Calculated properties

Crystal; Space group; System; Method; Remark; Result; lab value
TaRu3; I4/mmm; -; PBEsol + SOC; -; "λ 0.67; relative contribution of the three lowest phonon branches to λ 16 %; T_c 4.5 K; T_c (anisotropic) 4.9 K; T_c^McMillan 4.8 K; superconducting transition temperature from the Allen–Dynes formula 4.9 K"; -
Al5C3N; P63/mmc; -; r²SCAN; without LO-TO splitting; ω_max(Γ) 860 cm^-1; Al5C3N (P63mc): highest zone-centre phonon = 855 cm⁻¹ (powder, Raman backscattering)
scheelite CrCaO₄; -; absolute temperature 300 K; r²SCAN; -; "wavenumber below which vibrational modes carry 50% of the heat current 93 cm^-1; wavenumber below which vibrational modes carry 90% of the heat current 235 cm^-1"; -
tetragonal PtLa₂BaO₅; P4/mbm, #127; p-type transport; r2SCAN + SOC; -; "900 K Seebeck coefficient when doped to 1e+18 carriers per cubic centimeter 795 μV/K; 900 K Seebeck coefficient when doped to 1e+19 carriers per cubic centimeter 597 μV/K; 900 K Seebeck coefficient when doped to 1e+20 carriers per cubic centimeter 399 μV/K; 900 K Seebeck coefficient when doped to 1e+21 carriers per cubic centimeter 201 μV/K"; -